| compound | symmetry | case | functional | remark | result | measured |
|---|---|---|---|---|---|---|
| Na2AlGaSSe3 | P1 | - | WC | - | hole mass (harmonic mean over directions) 0.581 m_e | - |
| C28H22O2S4 | P21/c | at 2 GPa | r2SCAN+D3(BJ) | doubtful: two programs disagree under rVV10 | hole mass (harmonic mean over directions) 1.301 m_e | - |
| Mg2MnSe3 | Imm2 | - | BEEF-vdW | doubtful | hole mass (harmonic mean over directions) 0.502 m_e | - |
| InGaAl4Se6 | Cm | - | BLYP+D3 | - | hole mass (harmonic mean over directions) 1.286 m_e | - |
| BiAlB2O6 | C2 | +2.25% [100]/[010] shear strain | DFT (LDA) | doubtful | hole mass (harmonic mean over directions) 1.932 m_e | - |
| SrGaSiH | P3m1 | ε_biax = -1.2% in the (10-10) plane | DFT (r2SCAN) | doubtful | hole mass (harmonic mean over directions) 0.930 m_e | - |
| C4H20Cl6Ir2O6 | P-1 | - | HSE06+D3(BJ) | doubtful | hole mass (harmonic mean over directions) 7.704 m_e | - |
| Mg2Hg3S4Se | I-4m2 | - | DFT-PBEsol | - | hole mass (harmonic mean over directions) 0.240 m_e; shear modulus (Hill average) 16.09 GPa; Young's modulus (Hill average) 44.09 GPa; elastic constant C11 85.85 GPa; elastic constant C12 35.88 GPa | - |
| YbOCl | R-3m | -3% uniaxial strain along [11-20] | r2SCAN+D3(BJ) | 4f levels left out | hole mass (harmonic mean over directions) 1.782 m_e; energy relative to the unstrained cell 7.060 meV/atom; uniaxial stress, positive in tension -4.126 GPa | - |
| Na2HgBr4 | Cmmm | - | DFT (r2SCAN) | doubtful | hole mass (harmonic mean over directions) 1.642 m_e | - |
| C8H6N2S6 | P21/c | at 0.5 GPa | rVV10 | - | hole mass (harmonic mean over directions) 0.932 m_e | - |
| titanium trisulfide | P21/m | +3% [010]/[001] shear strain | SCAN+rVV10 | doubtful | hole mass (harmonic mean over directions) 0.672 m_e | unstrained TiS3 (P21/m): hole mass = 0.95 m_e (along b, nano-ARPES) |
| In3Al2P2As3 | Imm2 | - | DFT (r2SCAN) | - | hole mass (harmonic mean over directions) 0.205 m_e | - |
| yttrium oxyiodide | R-3m | ε_biax = -1.2% in the (0001) plane | rev-vdW-DF2 | - | hole mass (harmonic mean over directions) 0.645 m_e; energy relative to the unstrained cell 3.244 meV/atom; mean in-plane stress, positive in tension -1.823 GPa | - |
| RbNaZnTe2 | C2/c | - | AM05 | - | hole mass (harmonic mean over directions) 0.848 m_e | - |
| PZT 50/50 | P4/mmm | - | DFT-PBEsol | - | hole mass (harmonic mean over directions) 0.432 m_e; median energy of the optical transitions 5.374 eV | - |
| C7H8S | P21 | - | EV93 | - | hole mass (harmonic mean over directions) 5.772 m_e | - |
| NiN4H6O4 | C2/m | at 6 GPa | r2SCAN+rVV10 | doubtful | hole mass (harmonic mean over directions) 6.476 m_e | - |
| InGaS3 | P61 | -4.5% [0001] uniaxial strain | WC | - | hole mass (harmonic mean over directions) 1.540 m_e | - |
| Cu2ZrS3 | Cc | - | DFT (r2SCAN) | - | hole mass (harmonic mean over directions) 0.761 m_e | - |
| LuAP | R3m | lattice parameters set to BiAlO3 values | DFT (r2SCAN) | - | hole mass (harmonic mean over directions) 1.045 m_e; median energy of the optical transitions 9.288 eV | - |
| In3GaTe4 | - | sheet, uniaxially strained by +0.75% along a shortest lattice vector | DFT (r2SCAN) | - | hole mass (harmonic mean over directions) 3.329 m_e; energy relative to the unstrained cell 0.307 meV/atom; uniaxial stress, positive in tension 0.351 N/m | - |
| PtS2Cl6 | P-1 | - | r2SCAN+rVV10 | doubtful | hole mass (harmonic mean over directions) 1.719 m_e | - |
| Cs2HAuI6 | I4/mmm | - | DFT-PBEsol | doubtful | hole mass (harmonic mean over directions) 0.976 m_e | - |
| urea (CH4N2O) | - | at 1 GPa | r2SCAN+D3(BJ) | - | hole mass (harmonic mean over directions) 4.608 m_e | - |
| Ba2SnO4 | Fddd | - | DFT (r2SCAN) | doubtful | hole mass (harmonic mean over directions) 2.025 m_e | - |
| C3I3N3 | R-3c | at 3 GPa | DFT (LDA) | - | hole mass (harmonic mean over directions) 1.415 m_e | - |
| C6H12Se2 | P-1 | - | rVV10 | doubtful | hole mass (harmonic mean over directions) 3.698 m_e | - |
| PbH4 | C2/c | at 2 GPa | rev-vdW-DF2 | - | hole mass (harmonic mean over directions) 0.536 m_e | - |
| Ba2TlNbO6 | R-3 | - | mTASK | doubtful | hole mass (harmonic mean over directions) 0.647 m_e | - |
| BaMg2Hg3O6 | C2/m | - | DFT-PBEsol | - | hole mass (harmonic mean over directions) 2.514 m_e | - |
| MgAgAs-type TiPtGe | - | ε_biax = -1.2% in the (110) plane | DFT (r2SCAN) | - | hole mass (harmonic mean over directions) 0.640 m_e; energy relative to the unstrained cell 4.692 meV/atom; mean in-plane stress, positive in tension -3.651 GPa | - |